## Ga2Al2PAs3 (P1), neutral Ga_As (site 3 of 3), simulation box of 32 atoms
PBE+D3 results
largest spin moment on one atom: 0.012 μB

## CdCuF4 (I4/mcm)
HSE06 results
largest spin moment on one atom: 0.819 μB

## AuCrS2 (R-3m)
r2SCAN results
largest spin moment on one atom: 2.960 μB

## FeAlF5 (Immm), (1 0 0) surface plane, 5.4 Å slab
RPBE results
largest spin moment on one atom: 3.611 μB

## NiWO4 (P2/c), (001) surface, 7.4 Å film
PBE results
largest spin moment on one atom: 1.557 μB

## LiErO2 (I41/amd), (0 0 1) surface plane, 5.2 Å slab
HSE06 results
largest spin moment on one atom: 2.958 μB

## MnPBr (Pca21), (1 0 0) surface plane, 5.8 Å slab
PBE results
remark: not the ground state
largest spin moment on one atom: 2.999 μB

## Ga4Al12SiN15 (R3m)
PBE+D3(BJ) results
largest spin moment on one atom: 0.362 μB

## LiNbO3-type TiMnO3
PBE results
largest spin moment on one atom: 4.514 μB
measured: ordered moment = 3.9 μB (for Mn, 2 K, neutron diffraction)

## γ-CaSO4 (P6222), neutral V_S, simulation box of 36 atoms
PBEsol results
remark: doubtful
largest spin moment on one atom: 0.553 μB

## rhombohedral BiFeO3 (R3c)
r2SCAN results
largest spin moment on one atom: 3.968 μB
measured: ordered moment = 4.11 μB (rhombohedrally distorted perovskite, single crystal, for Fe)

## TaNbCo4 (F-43m)
PBEsol results
remark: doubtful
largest spin moment on one atom: 0.191 μB

## cubic WO3, N_O, N doping level: 16.7%
r2SCAN results
remark: doubtful
largest spin moment on one atom: 0.598 μB

## Fe3Al (Fm-3m)
PBEsol results
largest spin moment on one atom: 2.300 μB
measured: ordered moment = 2.14 μB (for Fe, Fe I site)

## ZnCoBr4, sheet
HSE06 results
largest spin moment on one atom: 2.632 μB

## SnGe3Si2N8 (R3m), Al_Si (6-fold site), 1/4 substitution
PBEsol results
largest spin moment on one atom: 0.070 μB

## ZnCr2O4 (I41/amd)
r2SCAN+rVV10 results
largest spin moment on one atom: 2.403 μB

## KFeCl4 (P21/c)
PBEsol results
largest spin moment on one atom: 3.725 μB

## hübnerite (MnWO4), (0 0 1) surface plane, 10.0 Å slab
PBE results
largest spin moment on one atom: 4.499 μB

## L12 NiPt3 (Pm-3m)
HSE06 results
remark: doubtful: the k-mesh, or the interpolation on it, may be too coarse
largest spin moment on one atom: 1.420 μB

## cubic Mo4GaS8
PBE results
largest spin moment on one atom: 0.139 μB

## YCu, (110) film, roughly 7 Å in thickness, outermost Y sites occupied by Gd
PBE results
largest spin moment on one atom: 6.851 μB

## GeSi2O6 (C2), N_O (site 2 of 3), N doping level: 16.7%
PBEsol results
remark: doubtful
largest spin moment on one atom: 0.540 μB

## Ge5HfN8 (I-4), In_Ge (site 2 of 2), 1/10 substitution
PBE results
largest spin moment on one atom: 0.124 μB